Simulation summary

compound, symmetry, case, theory, remark, top zone-centre optical mode [cm⁻¹], measured
Ba2ZrSnO6, P4/mmm, -, rigid-ion Morse (force field), without LO-TO splitting, 846, -
rock-salt BaSe, Fm-3m, -, DFT-PBE, without LO-TO splitting, 100, highest zone-centre phonon 100 cm⁻¹ (infrared reflection TO mode)
GaAl2AsSb2, P3m1, -0.75% biaxial strain in the (0001) plane, DFT (LDA), without LO-TO splitting, 362, -
trigonal AlInN2, "P3m1, No. 156", -, DFT-PBEsol, without LO-TO splitting, 754, -